crystal  symmetry  system  method  result  experimental value
Sr3P4  Fdd2  -  r2SCAN+rVV10  lattice thermal conductivity along a at 300 K by the Boltzmann equation in r2SCAN 2.78 W/(m K); lattice thermal conductivity along b at 300 K by the Boltzmann equation in r2SCAN 2.32 W/(m K); lattice thermal conductivity along c at 300 K by the Boltzmann equation in r2SCAN 3.00 W/(m K); free path beyond which half of the heat is carried at 300 K by the Boltzmann equation in r2SCAN 46.5 nm; mean lattice thermal conductivity with one isotope of each element at 300 K by the Boltzmann equation in r2SCAN 2.70 W/(m K); share of the heat-carrying phonons' scattering that is by four-phonon collisions at 300 K by the Boltzmann equation in r2SCAN 4.9 %  -
chalcopyrite ZnSiP$_2$  I-42d  -  r2SCAN+rVV10  density 3.44 g/cm³; energy above competing phases -161 meV/atom; cohesive energy 3.80 eV/atom  density = 3.391 g/cm³ (chalcopyrite, X-ray)
CdIn2SiAs4  I-42m  -  perturbation theory (r2SCAN)  electronic permittivity, as AMSET was given it 11.9  -
half-Heusler TaRhSn  -  temperature: 600, carriers: holes, doping: 19  AMSET, without screening, in r2SCAN  mobility of holes at 600 K by AMSET 16 cm²/(V s); Seebeck coefficient with 10¹⁹ holes per cm³ at 600 K by AMSET 616 μV/K; peak power factor with holes at 600 K by AMSET 107.0 μW/(cm K²)  -
InSbSe4  P2/m  temperature: 900, bands: hse06  Boltzmann transport with scattering in proportion to the density of states (r2SCAN's bands fitted to HSE06's, with spin-orbit coupling)  Seebeck coefficient without doping at 900 K, with scattering in proportion to the density of states -133 μV/K  -
orthorhombic BaLaCuTe$_3$  Pnma  -  AMSET without the carriers' screening of phonons (r2SCAN's bands fitted to HSE06's, with spin-orbit coupling)  share of polar phonons in the pure crystal's scattering of electrons at 600 K 99 %; ratio of the best axis's peak power factor with electrons at 600 K by AMSET to the worst axis's at that doping 3.5; peak power factor with electrons at 600 K by AMSET along the best axis 6.7 μW/(cm K²); conductivity with 10¹⁹ electrons per cm³ at 600 K by AMSET 23 S/cm; mobility with 10¹⁹ electrons per cm³ at 600 K by AMSET 14 cm²/(V s)  -
monoclinic Mg$_2$HgSe$_3$  Cc  -  HSEsol  volume 26.6 Å³/atom  -
rock-salt CaO  -  -  r2SCAN with independent particles and HSE06's gap  Abbe number 43.2; spread of the onset of absorption between polarisations 0.00 eV; electronic permittivity by independent particles 3.30; limiting solar efficiency of a film 500 nm thick 0.0 %; absorption coefficient at 589 nm 0.00 per μm  electronic permittivity = 3.27
monoclinic Sn$_2$TeS(110) slab  Pm  -  r2SCAN+rVV10  surface energy 0.29 J/m2  -
CoTa3S6  P6322  -  r2SCAN+rVV10  density 7.73 g/cm³; energy above competing phases -17 meV/atom; cohesive energy 6.03 eV/atom; states at Fermi level 0.32 per eV per atom  -
hibonite (CaAl$_{12}$O$_{19}$)  -  -  hybrid DFT (HSE06)  calculated least direct gap 6.41 eV  -
orthorhombic Zr$_3$ZnC  Cmcm  -  DFT (r2SCAN)  net magnetic moment 0.00 μB/atom  -